Crystal, Symmetry, System, Functional, Result, experiment
FeB-type HfSi, Pnma, -, PBEsol, average volume per atom 17 Å³/atom, volume 16.97 Å³/atom (diffraction)
HfSiC2, P3m1, "P substituting for C (next to 1 Hf and 3 Si), 16.7% P", PBEsol, calculated max. energy gap near EF 0.843 eV; calculated electronic gap between occupied and empty levels 0.000 eV, -